When MgNb2Ni3 (space group P4/mmm) (constrained to the MgNb2Ir3 lattice) is calculated with r²SCAN, the N(E) within ~0.2 eV of EF is 1.084 states/eV per atom.

When AgGaHg2Te4 (space group I-42m) (+1.2% (001) biaxial strain) is calculated with LDA, the strain energy is 1.227 meV atom⁻¹ and the ⟨σ∥⟩ (tension positive) is 0.529 GPa.

We ran r²SCAN on CuK5O2Te (space group P4/mmm) and found that its computed smallest direct gap is 1.484 eV.

When CuMgP (space group P6_3mc) is calculated with r²SCAN, the electron effective mass is 0.35 m₀.

When CaI4Tl2 (space group C2/m) (at a pressure of 1 GPa) is calculated with PBEsol, the calculated density is 6.152 g/cm^3, the average nearest-neighbour interatomic distance is 3.162 angstrom, the minimum first-shell coordination distance d_min of Tl is 3.432 angstrom, the maximum distance from Tl to its first-shell neighbors is 3.465 angstrom and the ΔV/V0 is -8.690 %.

We ran r²SCAN on post-perovskite MgGeO3 (space group Cmcm) (+2% biaxial strain in the (010) plane) and found that its static k value is 32.7. Measurements on unstrained MgGeO3 (Pbca) find a static permittivity of 6.8 (polycrystal, microwave dielectric measurement).

When RuZnZr2 (space group P4/mmm) is calculated with PET-OMat-S (machine-learned potential), the bulk modulus is 130 GPa.

We ran PBEsol on Ba2GaO6V (space group Fm-3m) and found that its electron effective mass is 1.56 m₀.

When S5SeSn6 (space group C2/m) is calculated with PBEsol (remark: without LO-TO splitting), the highest-frequency Γ mode without LO–TO splitting is 208 1/cm.

We ran r²SCAN on GeNbRu (space group P-6m2) and found that its N(E) within ~0.2 eV of EF is 0.468 states/eV per atom, its ⟨vF⟩ is 6.005 10⁵ m/s, its isotropically averaged Drude plasma energy is 5.557 eV, its unscreened plasma energy in the basal plane is 4.795 eV, its intraband plasma energy for polarisation parallel to the c axis is 6.830 eV and its bulk resistivity × MFP, directional mean is 10.34 10⁻¹⁶ Ω m².

We ran LDA+SOC on CrCu2Pd (space group P4/mmm) and found that its N(E) within ~0.2 eV of EF is 0.679 states/eV per atom, its highest spin magnetic moment among all atomic sites is 3.231 μ_B and its maximum absolute m_orb over all atomic sites is 0.009 μ_B.

When ordered ZnS0.2Te0.8 (space group I-4m2) is calculated with PBEsol, the hole eff. mass (directional harmonic avg.) is 0.203 m₀, the shear modulus (VRH average) is 25.29 GPa, the VRH Young's modulus is 65.70 GPa, the second-order elastic constant C11 is 95.23 GPa and the second-order elastic constant C12 is 26.06 GPa.

When HgBeZn2S2Se2 (space group P2) is calculated with HISS, the longitudinal acoustic velocity (polycrystalline average) is 4.613 km/s, the aggregate shear-wave velocity VS is 2.445 km/s and the Debye temperature from elastic constants is 295.3 K.

When MoTa2W2 (space group I4mm) (uniaxial strain ε = +3% along [100]) is calculated with r²SCAN, the c-axis length is 15.96 angstrom, the calculated density is 16.36 g/cm^3, the average nearest-neighbour interatomic distance is 2.769 angstrom, the minimum first-shell coordination distance d_min of W is 2.738 angstrom, the maximum distance from W to its first-shell neighbors is 3.302 angstrom and the mean transverse strain ε_trans is -0.834 %.

When BeTe2Zn (space group P-4m2) (ε = +1.5% along [001], all other strain components zero) is calculated with r²SCAN, the strain energy is 1.441 meV atom⁻¹ and the uniaxial stress (+ tensile, − compressive) is 1.238 GPa.

We ran r²SCAN on ordered Y3ZnAl0.5In1.5 (space group I4mm) and found that its N(E) within ~0.4 eV of EF is 0.531 states/eV per atom, its frequency of the highest optical mode at Γ in the computed cell is 230.3 1/cm and its enthalpy of mixing ΔH_mix from the P4/mmm end members Y3ZnAl2 and Y3ZnIn2 is 5.655 meV atom⁻¹.